Within rev-vdW-DF2, rhombohedral CdGePBi (#160) is found to have a volume of 26.7 Å³ per atom.
rhombohedral ordered In<sub>0.8</sub>Ga<sub>0.2</sub>As (#160) (2 GPa) was studied in PET-MAD-S 1.6 (machine-learned potential), where its volume equals 26.4 Å³ per atom.
Within GGA-PBE, rhombohedral ordered In<sub>0.5</sub>Ga<sub>0.5</sub>As<sub>0.5</sub>Sb<sub>0.5</sub> (#160) ((0001) in-plane biaxial strain of -2%) is found to have a volume of 29.5 Å³ per atom.
Within GGA-PBEsol, monoclinic RuCoNi<sub>2</sub>Ge<sub>4</sub> (#6) ((001) in-plane biaxial strain of -1.5%) is found to have a volume of 13.1 Å³ per atom.
ScCu2InO4 (C2/m) was studied in SevenNet-0+D3(BJ) (machine-learned potential), where its volume equals 13.4 Å³ per atom.
wurtzite zinc monoxide (#186) was studied in SevenNet-l3i5+D3(BJ) (machine-learned potential), where its volume equals 12.2 Å³ per atom. In the lab, ZnO (P63mc) shows a volume of 11.90 Å³/atom (298 K, diffraction).
zinc-blende germanium carbide was studied in MACE-MPA-0 (machine-learned potential), where its volume equals 12.4 Å³ per atom.
Within GGA-PBEsol, Ge2SiN4 (Cc) (+1.5% biaxial strain in the (001) plane) is found to have a volume of 10.9 Å³ per atom.